First-principles data

We ran vdW-DF3-opt2 on B2 YIr (space group Pm-3m) and found that its formation energy is -0.84 eV/atom. Measurements on it find a formation enthalpy of -132 kJ/mol, or -0.683 eV/atom (powder, direct synthesis calorimetry at 1473 K). We ran r²SCAN0 on Pb7O4(BO3)Br3 (space group C2/c) and found that its formation energy is -1.45 eV/atom. We ran rVV10 on Li2WO3(TeO3) (space group P21/c) and found that its a is 5.426 angstrom, its b-axis lattice constant is 13.128 angstrom, its cell length c is 8.553 angstrom and its unit-cell angle β is 125.24 °. When yttrium gold germanide (YAuGe) (space group P63mc) is calculated with HSE06, the a is 4.439 angstrom and the cell length c is 7.318 angstrom. In experiments on it, a = 4.406, c = 7.301 Å (single crystal, 295 K, single-crystal X-ray diffraction). We ran revTPSS on tetragonal KHF2 (remark: without LO-TO splitting) and found that its highest optical phonon frequency at Γ is 1325 cm^-1. Measurements on it find a highest zone-centre phonon of 1450 cm⁻¹ (infrared absorption between 90 and 293 K). When triclinic CuWO4 (space group P-1) is calculated with vdW-DF2, the polycrystalline shear modulus G is 44.3 GPa, the isotropic Young's modulus is 113 GPa, the Poisson coefficient ν in the isotropic approximation is 0.280, the C11 is 144 GPa, the C12 is 80.7 GPa and the C13 is 78.5 GPa. We ran r²SCAN+D4 on alpha-BeBr2 and found that its formation energy is -1.15 eV/atom. Experiment gives it a formation enthalpy of -356 kJ/mol (298 K). We ran vdW-DF3-opt2 on calcium fluoride (CaF2) (space group Fm-3m) and found that its TO phonon wavenumber at the Brillouin zone centre is 255 cm^-1. When it is measured, the zone-centre TO phonon is 258 cm⁻¹ (fluorite, far-IR reflectance). We ran PBE on GdRh (space group Pm-3m) and found that its formation energy is -0.76 eV/atom. Measurements on it find a formation enthalpy of -140 kJ/mol, or -0.75 eV per atom (give or take 0.022, by direct synthesis calorimetry). We ran RPBE on C15 NbCr2 (space group Fd-3m) and found that its polycrystalline shear modulus G is 63.6 GPa, its isotropic Young's modulus is 174 GPa, its Poisson coefficient ν in the isotropic approximation is 0.367, its C11 is 291 GPa, its C12 is 180 GPa and its C13 is 180 GPa. Measurements on it find a shear modulus of 81.7 GPa (experiment quoted from Thoma et al. 1997), a Young's modulus of 220 GPa (Laves) and a Poisson's ratio of 0.34 (experiment quoted from Chu et al. 1995). When barium silver tin sulfide (BaAg2SnS4) (space group I222) (r2SCAN-optimized structure) is calculated with B3LYP, the computed band-gap energy is 1.72 eV. When it is measured, the optical gap is 1.77 eV (at room temperature, by diffuse reflectance, on a polycrystalline sample). When cadmium scandium sulfide (CdSc2S4) (space group Fd-3m) (r2SCAN-optimized structure) is calculated with TASK, the computed direct band gap is 1.94 eV. As measured, it has an optical gap of 2.3 eV (spinel, optical absorption). When strontium gold silicide (SrAuSi3) (space group I4mm) is calculated with HSE06+D3, the θ_Debye is 354 K. In the lab, SrAuSi3 (I4mm) shows a Debye temperature of 410 K (polycrystal, calorimetric, low-temperature specific heat). We ran r2SCAN on D03 Fe3Ga (space group Fm-3m) and found that its volume is 12.1 A^3/atom. Experimentally, Fe3Ga (Pm-3m) has a volume of 12.67 Å³/atom (diffraction). When L12 PdCu3 (space group Pm-3m) is calculated with MS2, the formation energy is -0.09 eV/atom. When uranium oxide (UO) (space group Fm-3m) is calculated with PBE, the formation energy is -2.23 eV/atom. We ran vdW-DF3-opt2 on alpha-SrTa2O6 and found that its formation energy is -3.23 eV/atom. We ran optB88-vdW on SrGa2S4 (space group Fddd) and found that its computed direct band gap is 2.73 eV. We ran LAK on beta-Na2S2 and found that its a is 4.426 angstrom and its cell length c is 10.191 angstrom. Experimentally, it has a = 4.494, c = 10.228 Å (β, Li2O2 type, X-ray diffraction). We ran vdW-DF3-opt2 on rock-salt PbSe and found that its K_0 is 52 GPa. In the lab, it shows a bulk modulus of 54.1 GPa. We ran revPBE on filled skutterudite EuRu4Sb12 and found that its a is 9.444 angstrom. In the lab, EuRu4Sb12 (Im-3) shows a = 9.288 Å (single crystal, 296 K, single-crystal X-ray diffraction). We ran LAK on alpha-SnSe (space group Pnma) and found that its a is 12.287 angstrom, its b-axis lattice constant is 4.160 angstrom and its cell length c is 5.024 angstrom. Experimentally, it has a = 11.53 Å (low-temperature orthorhombic, Pnma setting, powder XRD, on the paper's own axes). When aluminum arsenide (AlAs) is calculated with HSE06+D3, the ε_inf is 8.05. When AlAs (F-43m) is measured, the electronic permittivity is 8.5. When lead tantalum selenide (PbTaSe2) (space group P-6m2) is calculated with AM05, the volume is 23.8 A^3/atom. Experimentally, it has a volume of 23.96 Å³/atom (diffraction).